We ran PBEsol on hexagonal Co2PBi (#187) (on the lattice of Co2PSb) and found that its avg. NN distance r_NN is 2.318 Å and its average distance from the Bi site to its 6 nearest neighbors is 2.502 Å.
We ran LDA on Hf5Zr2N7 (C2/m) (at 9 GPa) and found that its theoretical electronic band gap is 0.0 eV.
When K2Zn6O7 (P42/mnm) (+1.5% biaxial strain in the (100) plane, other dimensions held) is calculated with PBEsol, the CBM effective mass is 0.21 m_e.
When rhombohedral InBP2 (#160) (-2% biaxial strain in the (0001) plane) is calculated with LDA, the mean atomic volume is 17 A^3/atom.
When trigonal ordered WSe1.75Te0.25 (#156) (+3% biaxial strain in the (0001) plane, other dimensions held) is calculated with PBE+D3(BJ), the theoretical minimum vertical band gap is 0.818 eV.
We ran PBEsol on orthorhombic K2NaGaAs2 (#72) (-3% biaxial strain in the (001) plane) and found that its mean atomic volume is 26 A^3/atom. In the lab, unstrained K2NaGaAs2 (Ibam) shows a volume of 27.31 Å³/atom (diffraction).
We ran HSE06 on GeC3O8 (C2) and found that its theoretical minimum vertical band gap is 6.517 eV.
We ran PBEsol on orthorhombic SiC (#51) and found that its D(E) averaged from about 0.2 eV below to about 0.2 eV above E_F is 0.142 states/eV per atom.
We ran MACE-MPA-0 (machine-learned potential) on orthorhombic Ti3MoAl8 (#44) (-3% biaxial strain in the (001) plane) and found that its strain energy is 20.44 meV per atom and its ⟨σ_∥⟩ (tension positive) is -7.488 GPa.
We ran LDA on NiSi (P4/mmm) and found that its D(E) averaged from about 0.2 eV below to about 0.2 eV above E_F is 0.396 states/eV per atom.
We ran SevenNet-l3i5 (machine-learned potential) on tetragonal YTaO4 (#119) and found that its E_f is -3.2 eV atom⁻¹. Measurements on YTaO4 (M' monoclinic, P2/c) find a formation enthalpy of -2067 kJ/mol (powder, 298 K, oxide melt solution calorimetry with literature oxide enthalpies).
We ran r²SCAN+D3(BJ)-ATM on LuNbO4 (P-4m2) and found that its mean atomic volume is 11 A^3/atom.